Calculated properties

We ran HSE06 on Li2CaGeO4 [I-42m] and found that its atomic volume is 10.9 Å³/atom. Measurements on Li2CaGeO4 (I-42m) find a volume of 10.89 Å³/atom (diffraction).

We ran r²SCAN+U on ZrP2O7 [R-3] and found that its atomic volume is 16.0 Å³/atom. As measured, ZrP2O7 (Pbca) has a volume of 14.01 Å³/atom (diffraction).

We ran r2SCAN on K2AgCrTe2 [Pccm] and found that its atomic volume is 30.1 Å³/atom.

When Cr3WO6 [R3] is calculated with HSE06, the atomic volume is 10.1 Å³/atom.

When YNi3P2 [P6/mmm] is calculated with r2SCAN, the atomic volume is 13.5 Å³/atom.

When Y2O3 [R-3] is calculated with r2SCAN, the atomic volume is 15.0 Å³/atom. Experiment gives Y2O3 (Ia-3) a volume of 14.90 Å³/atom (295 K, diffraction).

When Pb(AsF6)F [P-1] is calculated with r²SCAN+rVV10, the atomic volume is 12.7 Å³/atom. Measurements on it find a volume of 13.17 Å³/atom (diffraction).

When Hf2Pd3 [I4/mmm] is calculated with r2SCAN, the atomic volume is 17.4 Å³/atom.

We ran PBEsol on CaCu2O4 [I4_1/a] and found that its atomic volume is 10.8 Å³/atom.

We ran r2SCAN on Cs2CoF6 [I4/mmm] and found that its atomic volume is 19.6 Å³/atom. In the lab, Cs2CoF6 (Fm-3m) shows a volume of 19.68 Å³/atom (diffraction).

We ran r2SCAN on LiNi7 [Fm-3m] and found that its atomic volume is 10.5 Å³/atom.

When ordered Mg0.5Zn0.5O [Pna2_1] is calculated with PBE, the atomic volume is 12.2 Å³/atom.

We ran r2SCAN on IrBe2 [P4/nmm] and found that its atomic volume is 10.0 Å³/atom.

We ran r2SCAN on NaBF4 [P2_1/m] and found that its atomic volume is 11.5 Å³/atom. Measurements on NaBF4 (Cmcm) find a volume of 12.11 Å³/atom (diffraction).

We ran r2SCAN on NaCuS [P63/mmc] and found that its atomic volume is 17.7 Å³/atom.

When MgCrO3 [P-1] is calculated with r²SCAN+U, the atomic volume is 9.8 Å³/atom.

When LiErS2 [R-3m] is calculated with rev-vdW-DF2, the atomic volume is 19.6 Å³/atom.

We ran r2SCAN on Zr6TiFe14Co8 [Fm-3m] and found that its atomic volume is 13.8 Å³/atom.

When FeRuCl6 [P312] is calculated with r²SCAN+U, the atomic volume is 24.4 Å³/atom.

We ran r²SCAN+rVV10 on ordered HfBr1.5Cl1.5 [Cm] and found that its atomic volume is 27.3 Å³/atom.

When V6Pd [R-3] is calculated with PBE, the atomic volume is 14.0 Å³/atom.

When Cs2TlBiF6 [Fm-3m] is calculated with r2SCAN, the atomic volume is 23.5 Å³/atom. In experiments on Cs2TlBiF6 (Fm-3m), the volume is 23.01 Å³/atom (diffraction).

We ran r²SCAN+U on Ca2Hg2FeO5 [C2/m] and found that its atomic volume is 15.7 Å³/atom.

We ran r²SCAN+rVV10 on NaMnCd3P3 [R3m] and found that its atomic volume is 21.5 Å³/atom.

When KNiO(PO4) [Pna21] is calculated with r²SCAN+U, the atomic volume is 12.6 Å³/atom.

We ran r2SCAN on Cr2S [Fm-3m] and found that its atomic volume is 15.9 Å³/atom.

When FeZrF6 [P-1] is calculated with r²SCAN+U, the atomic volume is 15.5 Å³/atom.

When CdBi2 [I4122] is calculated with r2SCAN, the atomic volume is 35.0 Å³/atom.

We ran r2SCAN on Ti6Nb7Mo3Cu2 [P4mm] and found that its atomic volume is 16.4 Å³/atom.

When TaTe2 [R3m] is calculated with r²SCAN+rVV10, the atomic volume is 27.6 Å³/atom. Experimentally, TaTe2 (C2/m) has a volume of 26.32 Å³/atom (diffraction).

When AgSrBiTe3 [Cmcm] is calculated with r²SCAN+rVV10, the atomic volume is 31.1 Å³/atom.

When CsPdMoF6 [Imma] is calculated with r2SCAN, the atomic volume is 17.9 Å³/atom.